Computed values

Calculations on Sn at the Ga position (SnGa) in trigonal InGa₂Al₃N₆ in P31m (1 in 6) with PBEsol yield a computed width of the largest electronic gap close to EF of 1.780 eV and a computed energy gap between occupied and unoccupied states of 0.000 eV.

Calculations on Si at the Sb position (SiSb) (site 3 of 3) in orthorhombic In₂Ga₂PSb₃ in Pmm2 (1 in 12) with HSE06 yield a computed width of the largest electronic gap close to EF of 0.425 eV and a computed energy gap between occupied and unoccupied states of 0.000 eV.

With HSE06, we obtain for Na at the Sn position (NaSn) in cassiterite (tin dioxide) (25% Na) (remark: doubtful) a computed width of the largest electronic gap close to EF of 1.080 eV. When SnO2 (P42/mnm) is measured, the band gap is 3.5 eV (n-type electrode).

With PBE0-1/3, we obtain for Zn at the Hg position (ZnHg) in orthorhombic Ag₂HgSiS₄ in Pmn2₁ (1 in 4) a computed width of the largest electronic gap close to EF of 3.209 eV and a computed energy gap between occupied and unoccupied states of 3.209 eV.

Calculations on Zr at the Sn position (ZrSn) (6-fold site) in monoclinic tritin tetroxide in P2₁/c (16.7% Zr) with HSE06+D3 yield a computed width of the largest electronic gap close to EF of 2.581 eV and a computed energy gap between occupied and unoccupied states of 2.581 eV. In the lab, Sn3O4 (P21/c) shows a band gap of 2.46 eV (powder, nanostructure, UV-vis diffuse reflectance).

Calculations on neutral antisite Se on the Te sublattice (SeTe) (site 3 of 3) in rhombohedral MgZn₃SeTe₃ in R3m (32-atom cell) with HSE06 yield a computed width of the largest electronic gap close to EF of 2.084 eV and a computed energy gap between occupied and unoccupied states of 2.084 eV.

Calculations on Mg2GeO4 in R-3 with HSE06 yield a computed width of the largest electronic gap close to EF of 5.272 eV and a computed energy gap between occupied and unoccupied states of 5.272 eV. As measured, Mg2GeO4 (spinel, Fd-3m) has an optical gap of 5.1 eV (film, spectroscopic ellipsometry).

With HSE12, we obtain for monoclinic LuBiO₄ in C2/c a computed width of the largest electronic gap close to EF of 3.125 eV and a computed energy gap between occupied and unoccupied states of 2.887 eV.

Calculations on Sb at the Pb position (SbPb) in trigonal PbSn₂S₃ in P-3m1 (1 in 4) with mBEEF yield a computed width of the largest electronic gap close to EF of 0.229 eV and a computed energy gap between occupied and unoccupied states of 0.000 eV.

With HSE06, we obtain for a neutral N vacancy (VN) (next to 2 Al, 1 Ga and 3 Sc) in monoclinic Sc₂GaAlN₄ in C2/m (32-atom cell) a computed width of the largest electronic gap close to EF of 1.401 eV and a computed energy gap between occupied and unoccupied states of 0.000 eV.

Calculations on a 2D form of WMo₂S₆ with HSE03 yield a computed width of the largest electronic gap close to EF of 1.918 eV and a computed energy gap between occupied and unoccupied states of 1.918 eV.

Calculations on trigonal TiSn₄S₁₀ in P-3m1 with HSE06+D3(BJ) yield a computed width of the largest electronic gap close to EF of 1.240 eV and a computed energy gap between occupied and unoccupied states of 1.240 eV.

With DD-RSH-CAM, we obtain for Al4P2AsSb in I-4 a computed width of the largest electronic gap close to EF of 1.821 eV and a computed energy gap between occupied and unoccupied states of 1.821 eV.

With HSE12s, we obtain for S substituting for Cl in Sn2F3Cl in P213 (1 in 4) a computed width of the largest electronic gap close to EF of 3.406 eV, a computed energy gap between occupied and unoccupied states of 0.000 eV, a total magnetization of the cell of 1 μ_B and a largest on-site spin moment of 0.493 μ_B.

Calculations on monoclinic Ag₂ZnSiS₄ in Pc with r2SCAN+rVV10 yield a computed width of the largest electronic gap close to EF of 2.168 eV and a computed energy gap between occupied and unoccupied states of 2.168 eV. In the lab, it shows an optical gap of 3.28 eV.

Calculations on Hf at the Ta position (HfTa) (3-fold site) in hexagonal perovskite Ba₅Ta₄O₁₅ (1 in 4) with DD-r2SCANH yield a computed width of the largest electronic gap close to EF of 3.727 eV, a computed energy gap between occupied and unoccupied states of 0.000 eV, a total magnetization of the cell of 1 μ_B and a largest on-site spin moment of 0.324 μ_B. When undoped Ba5Ta4O15 (layered perovskite type, P-3m1) is measured, the band gap is 3.9 eV (powder).

With r²SCAN, we obtain for a neutral O vacancy (site 3 of 4) in Cs2Li2TiO4 in P-1 (36-atom cell) a computed width of the largest electronic gap close to EF of 2.634 eV and a computed energy gap between occupied and unoccupied states of 1.706 eV.

With vdW-DF2, we obtain for orthorhombic Cs₃Li₂Br₅ in Imm2 a computed width of the largest electronic gap close to EF of 4.160 eV and a computed energy gap between occupied and unoccupied states of 4.160 eV.

With DD-RSH-CAM, we obtain for P at the N position (PN) (site 7 of 7) in monoclinic In₃GaAl₃N₇ in Cm (1 in 21) a computed width of the largest electronic gap close to EF of 1.832 eV and a computed energy gap between occupied and unoccupied states of 1.832 eV.

Calculations on neutral interstitial P (Pᵢ) in hexagonal lanthanum phosphate in P6₂22 (36-atom cell) with HISS yield a computed width of the largest electronic gap close to EF of 2.915 eV, a computed energy gap between occupied and unoccupied states of 2.915 eV, a total magnetization of the cell of 1 μ_B and a largest on-site spin moment of 0.160 μ_B. In the lab, undoped LaPO4 (P21/c) shows a band gap of 8.7 eV.

Calculations on a neutral Y vacancy (VY) in rhombohedral YInSe₃ in R3c (30-atom cell) with AM05 (remark: doubtful) yield a computed width of the largest electronic gap close to EF of 0.572 eV.

Calculations on Zn at the Cd position (ZnCd) in rhombohedral cadmium metastannate (1 in 8) with HSE06 yield a computed width of the largest electronic gap close to EF of 2.787 eV and a computed energy gap between occupied and unoccupied states of 2.787 eV. In experiments on undoped CdSnO3 (ilmenite, R-3), the band gap is 3.07 eV.

With LDA, we obtain for a neutral N vacancy (site 1 of 4) in Zn3GaAlN4 in Cc (36-atom cell) a computed width of the largest electronic gap close to EF of 1.261 eV and a computed energy gap between occupied and unoccupied states of 0.000 eV.

With GW (G0W0@r2SCAN), we obtain for Co at the Zn position (CoZn) in chalcopyrite zinc tin phosphide (25% Co) a computed width of the largest electronic gap close to EF of 1.112 eV and a computed energy gap between occupied and unoccupied states of 1.112 eV. Measurements on undoped ZnSnP2 (chalcopyrite, I-42d) find a band gap of 1.66 eV (at Γ).

With HSE06, we obtain for MoO3 in Pnna a computed width of the largest electronic gap close to EF of 3.123 eV and a computed energy gap between occupied and unoccupied states of 3.123 eV. Experimentally, MoO3 (Pnma) has a band gap of 2.9 eV (crystalline).

With HSE06, we obtain for P at the O position (PO) (site 2 of 2) in orthorhombic magnesium selenite in Pnma (1 in 24) a computed width of the largest electronic gap close to EF of 1.979 eV, a computed energy gap between occupied and unoccupied states of 1.940 eV, a total magnetization of the cell of 1 μ_B and a largest on-site spin moment of 0.343 μ_B.

With r²SCAN, we obtain for monoclinic Ba₂MgB₂S₆ in C2/m a computed width of the largest electronic gap close to EF of 2.154 eV and a computed energy gap between occupied and unoccupied states of 2.154 eV.

With M11, we obtain for orthorhombic CsMg₂Cd₂As₃ in Pmmm a computed width of the largest electronic gap close to EF of 5.324 eV and a computed energy gap between occupied and unoccupied states of 5.324 eV.

With PBEsol, we obtain for neutral interstitial P (Pᵢ) in orthorhombic Ga₅Al₃P₈ in Pmm2 (32-atom cell) a computed width of the largest electronic gap close to EF of 0.409 eV and a computed energy gap between occupied and unoccupied states of 0.000 eV.

With LDA, we obtain for Se at the Cl position (SeCl) (site 2 of 3) in triclinic MoSCl₃ in P-1 (1 in 24) (remark: doubtful) a computed width of the largest electronic gap close to EF of 0.359 eV.

With HSE06, we obtain for a neutral Na vacancy (VNa) in kosmochlor (NaCrSi₂O₆) (40-atom cell) a computed width of the largest electronic gap close to EF of 3.663 eV, a total magnetization of the cell of 11 μ_B and a largest on-site spin moment of 2.571 μ_B.

With HSEsol, we obtain for As at the P position (AsP) in a sheet of germanium phosphide (1 in 18) a computed width of the largest electronic gap close to EF of 1.912 eV and a computed energy gap between occupied and unoccupied states of 1.912 eV.